DFT results

Crystal & Space group & Case & Method & Remark & Result & experimental value \\
\hline
orthorhombic NbW2 & Cmcm, No. 63 & +2.4% biaxial strain parallel to (100) & PBEsol & without LO-TO splitting & highest zone-center phonon 241 cm⁻¹ & - \\
monoclinic Ga2In2AsSb2P & Pm, No. 6 & - & LDA & doubtful: it includes the strain energy of another functional's geometry & energy of mixing from In2Ga2AsSb3 and In2Ga2AsP3 in the Pm structure 31.46 meV/atom & - \\
orthorhombic AlB2P2As & Imm2, No. 44 & 2.5 GPa & PBEsol & without LO-TO splitting & highest zone-center phonon 704 cm⁻¹ & - \\
rhombohedral MgRbAs3O6 & R3, No. 146 & - & r2SCAN-L & - & volume 18.3 Å³ per atom & - \\
rhombohedral In6AlAs6Bi & R3m, No. 160 & - & r2SCAN & without LO-TO splitting & highest zone-center phonon 285 cm⁻¹ & - \\
tetragonal AlGa4Sb4As & I-4m2, No. 119 & - & PBEsol & - & bulk modulus 54 GPa & - \\
YPt4In & F-43m & - & r2SCAN & - & formation energy -0.88 eV per atom & - \\
NiAlP & F-43m & - & MACE-MPA-0 (machine-learned potential) & - & longitudinal speed of sound in a polycrystal 5.991 km/s; transverse speed of sound in a polycrystal 2.353 km/s; elastic Debye temperature 331.4 K & - \\
trigonal GaAlCu2O4 & P-3m1, No. 164 & (1+1) SL & r2SCAN & - & density 5.724 g/cm³; mean distance to the nearest neighbour 1.882 Å; lattice constant a 2.908 Å; lattice constant c 11.40 Å; mean distance from Al to its 6 nearest neighbours 1.926 Å; mean distance from Ga to its 6 nearest neighbours 1.972 Å & - \\
orthorhombic Pt4TaHf & Pmmm, No. 47 & - & HSE06 & - & density of states within about 0.2 eV of the Fermi level 0.232 states/eV per atom & - \\
orthorhombic TiYNO2 & I212121, No. 24 & - & PBEsol & - & lowest optical phonon at the zone centre (negative if imaginary) 42.00 cm⁻¹; mean electronic relative permittivity 8.076; long-wavelength refractive index (mean over directions) 2.842 & - \\
monoclinic Sn2CdTe2Se & C2, No. 5 & - & PET-OMat-S (machine-learned potential) & - & formation energy -0.33 eV per atom & - \\
monoclinic Zr4Si3Ge5 & Cm, No. 8 & - & r2SCAN & - & density 6.354 g/cm³; mean distance to the nearest neighbour 2.634 Å; lattice constant a 7.527 Å; lattice constant b 7.453 Å; lattice constant c 7.798 Å; β of the conventional cell 104.0 ° & - \\
cubic perovskite MoBaO3 & Pm-3m, No. 221 & uniaxial [001] strain of +1% & LDA (VWN) & - & density of states within about 0.2 eV of the Fermi level 0.381 states/eV per atom & - \\
Bi-IV & Cmce & - & PBEsol & - & lattice constant a 11.34 Å; lattice constant b 6.660 Å; lattice constant c 6.535 Å; density 11.25 g/cm³; mean distance to the nearest neighbour 3.293 Å & Bi (A7, R-3m): density = 9.8 g/cm³ (293 K); Bi (Cmce): a = 4.53, c = 4.87 Å (film, 1 layer, 295 K, STM, on the paper's own axes) \\
tetragonal SnIrCa & P4/nmm, No. 129 & - & MACE-MPA-0 (machine-learned potential) & - & lowest optical phonon at the zone centre (negative if imaginary) 72.93 cm⁻¹ & - \\